{"formula": "SnGeHf2O8", "sg": "Cmm2", "xc": "PBE+rVV10L", "cell volume per atom [Å^3/atom]": 11.8}
{"formula": "monoclinic InGaAlAs3", "sg": "#8", "xc": "PBEsol", "cell volume per atom [Å^3/atom]": 24.5}
{"formula": "orthorhombic Ti2TaPd3Ge3", "sg": "#38", "xc": "PBE", "cell volume per atom [Å^3/atom]": 15.9}
{"formula": "hexagonal Lu3CuS3Te2", "sg": "#189", "case": "+3% biaxial strain parallel to (10-10)", "xc": "MACE-MPA-0 (machine-learned potential)", "cell volume per atom [Å^3/atom]": 36.7}
{"formula": "rhombohedral ordered Ba0.5Sr0.5O", "sg": "#166", "xc": "PET-OMat-S (machine-learned potential)", "cell volume per atom [Å^3/atom]": 19.8}
{"formula": "trigonal ordered Cd0.5Zn0.5S0.5Se0.5", "sg": "#156", "case": "under 4 GPa pressure", "xc": "r2SCAN", "cell volume per atom [Å^3/atom]": 22.6}
{"formula": "tetragonal WSe3 (tungsten triselenide)", "sg": "#129", "xc": "optB88-vdW", "remark": "doubtful: it relaxed to a cell whose proportions differ from the given one's by over 8%", "cell volume per atom [Å^3/atom]": 34.7}
{"formula": "HfZrTiN3", "sg": "P3m1", "xc": "PBEsol", "cell volume per atom [Å^3/atom]": 10.8}
{"formula": "hcp copper", "case": "-1.2% biaxial strain parallel to (11-20)", "xc": "PBE", "cell volume per atom [Å^3/atom]": 11.8, "measured": "unstrained Cu (Fm-3m): volume = 11.81 Å³/atom (diffraction)"}
{"formula": "SnGe2S3", "sg": "Cm", "xc": "PBEsol", "cell volume per atom [Å^3/atom]": 20.9}
{"formula": "trigonal TiSSe", "sg": "#164", "xc": "GFN1-xTB (tight binding)", "remark": "doubtful: it relaxed to a cell whose proportions differ from the given one's by over 8%", "cell volume per atom [Å^3/atom]": 18.0}
{"formula": "rhombohedral ZrSn3S8", "sg": "#166", "xc": "RPBE", "cell volume per atom [Å^3/atom]": 25.5}
{"formula": "BaHfInSi2", "sg": "Cmmm", "xc": "PBE", "cell volume per atom [Å^3/atom]": 24.5}
{"formula": "monoclinic Cu7Zn", "sg": "#10", "case": "-2% axial strain in the [100] direction", "xc": "GFN1-xTB (tight binding)", "cell volume per atom [Å^3/atom]": 14.5}
{"formula": "monoclinic TiMoPt2Ni2", "sg": "#12", "case": "+2% biaxial strain parallel to (001)", "xc": "PBE", "cell volume per atom [Å^3/atom]": 14.3}
{"formula": "rhombohedral Li8PtO6", "sg": "#148", "xc": "r2SCAN", "cell volume per atom [Å^3/atom]": 8.4}
{"formula": "ScInN2", "sg": "C2/m", "case": "-2.25% biaxial strain in the (001) plane", "xc": "PET-MAD-S 1.6 (machine-learned potential)", "cell volume per atom [Å^3/atom]": 11.6}
{"formula": "CoAsP", "sg": "P21", "xc": "PBE", "cell volume per atom [Å^3/atom]": 14.4}
{"formula": "InGa5N6", "sg": "P3m1", "xc": "MACE-MPA-0 (machine-learned potential)", "cell volume per atom [Å^3/atom]": 12.3}
{"formula": "cubic CsCuMoS4", "sg": "#216", "xc": "PET-OMat-S (machine-learned potential)", "cell volume per atom [Å^3/atom]": 38.6}
{"formula": "orthorhombic CsAuSe", "sg": "#63", "case": "+0.75% biaxial strain parallel to (001)", "xc": "MACE-MPA-0 (machine-learned potential)", "cell volume per atom [Å^3/atom]": 39.4, "measured": "unstrained CsAuSe (Cmcm): volume = 35.34 Å³/atom (diffraction)"}
{"formula": "delta-molybdenum mononitride", "sg": "#186", "case": "+2.4% axial strain in the [0001] direction", "xc": "PET-OMAD-S (machine-learned potential)", "cell volume per atom [Å^3/atom]": 9.9, "measured": "unstrained MoN (P63mc): volume = 10.01 Å³/atom (diffraction)"}
{"formula": "orthorhombic SiO2 (silica)", "sg": "#46", "xc": "Tersoff (force field)", "cell volume per atom [Å^3/atom]": 18.8, "measured": "SiO2 (P3221): volume = 12.54 Å³/atom (diffraction)"}
{"formula": "paraelectric lithium niobate", "sg": "#167", "xc": "PBEsol", "cell volume per atom [Å^3/atom]": 10.6, "measured": "volume = 10.29 Å³/atom (diffraction)"}